Simulation summary

Measurements on unstrained Fe3Pt (Pm-3m) find a volume of 12.97 Å³/atom (diffraction). MACE-MPA-0 (machine-learned potential) gives L12 Fe3Pt (biaxially strained by +1.2% in the (001) plane) a volume of 13.1 Å³ per atom.
GFN1-xTB (tight binding) predicts that NbMoS4 (P-6m2) (-0.75% uniaxial strain along [11-20]) has a volume of 17.0 Å³ per atom.
PBE gives Y2ScInN4 (R-3m) (+2% biaxial strain in the (10-10) plane) a volume of 13.9 Å³ per atom.
PBE predicts that ordered AuAl1.25Ga0.75 (P-42m, No. 111) (P-42m atomic arrangement with 58% mixed pairs) has a volume of 18.8 Å³ per atom.
In experiments on TiC (Fm-3m), the volume is 10.13 Å³/atom (diffraction). AM05 gives rock-salt titanium carbide a volume of 9.9 Å³ per atom.
r2SCAN gives Cu2Sb3Sn (Amm2, No. 38) (1.5 GPa) a volume of 22.5 Å³ per atom.
Experimentally, TaVO5 (Pnma) has a volume of 16.19 Å³/atom (diffraction). PET-MAD-S 1.6 (machine-learned potential) predicts that TaVO5 (Pmc21, No. 26) (remark: doubtful: it relaxed to a cell whose proportions differ from the given one's by over 8%) has a volume of 15.6 Å³ per atom.
PET-OMat-S (machine-learned potential) gives Mg2Co3Ni3C2 (P-4m2) a volume of 10.9 Å³ per atom.
PBEsol gives Fe3Co2Ni (P4/mmm) a volume of 11.0 Å³ per atom.
Measurements on InP (F-43m) find a volume of 25.03 Å³/atom (diffraction). LAK predicts that WZ indium phosphide has a volume of 26.7 Å³ per atom.
PBEsol gives ordered PbSe0.4Te0.6 (C2/m, No. 12) (biaxially strained by -1% in the (001) plane) a volume of 31.0 Å³ per atom.
PBE gives Ho5Mn3Ga2 (I213) a volume of 22.1 Å³ per atom.
PBEsol gives ZrTa2C3 (P21/m, No. 11) (uniaxially strained by +1% along [001]) a volume of 11.5 Å³ per atom.
PBE predicts that YNbC2 (R-3m) has a volume of 13.3 Å³ per atom.
PBE+U predicts that Cd2FeV2O8 (Cmce) has a volume of 13.5 Å³ per atom.
vdW-DF-cx gives In2GaAsSb2 (C2/m, No. 12) (C2 atomic arrangement with 50% mixed pairs) a volume of 25.2 Å³ per atom.
MACE-MPA-0 (machine-learned potential) predicts that SnGe2SiO8 (Imm2, No. 44) has a volume of 10.0 Å³ per atom.
GFN1-xTB (tight binding) predicts that InGaAlAs3 (Cm) (Cm order with 71% unlike pairs) has a volume of 23.6 Å³ per atom.
In experiments on SrRuO3 (Pnma) at ambient pressure, the volume is 12.08 Å³/atom (diffraction). PET-OMat-S (machine-learned potential) predicts that SrRuO3 (SRO) (Cmcm, No. 63) (5 GPa) has a volume of 12.0 Å³ per atom.
Experimentally, unstrained BiCl3 (Pna21) has a volume of 27.58 Å³/atom (diffraction). PBE gives BiCl3 (bismuth chloride) (Pm-3m, No. 221) (biaxially strained by +1% in the (001) plane) a volume of 40.8 Å³ per atom.
PBEsol predicts that ordered Ta0.25Nb0.75Se2 (P2/m, No. 10) has a volume of 21.3 Å³ per atom.
PBE gives GeC (P-6m2) a volume of 11.3 Å³ per atom.
PBEsol predicts that Cd2ZnSe3 (P3m1, No. 156) has a volume of 26.2 Å³ per atom.
PBEsol predicts that Hf2IrNi (P4/mmm) has a volume of 16.2 Å³ per atom.
PET-OMat-S (machine-learned potential) predicts that Bi2FeAlO6 (R3) has a volume of 12.1 Å³ per atom.
r2SCAN gives Ga6N5P (P3m1) a volume of 12.7 Å³ per atom.
LDA gives InBP2 (R3m, No. 160) a volume of 17.5 Å³ per atom.
rVV10 gives TiMoTe4 (P-6m2) (-1.2% biaxial strain in the (0001) plane) a volume of 27.2 Å³ per atom.
LDA predicts that Sc2Ge2Se2S3 (P3m1, No. 156) (biaxially strained by +1% in the (0001) plane) has a volume of 20.7 Å³ per atom.
SevenNet-0 (machine-learned potential) predicts that Mg2ZnO3 (P-3m1, No. 164) (uniaxially strained by +3% along [0001]) has a volume of 10.0 Å³ per atom.
PET-OMAD-S (machine-learned potential) predicts that PbGeCSi (P3m1, No. 156) (biaxially strained by -3.6% in the (0001) plane) has a volume of 18.7 Å³ per atom.
MACE-MPA-0 (machine-learned potential) predicts that Co3PdGeSi3 (R3) has a volume of 11.9 Å³ per atom.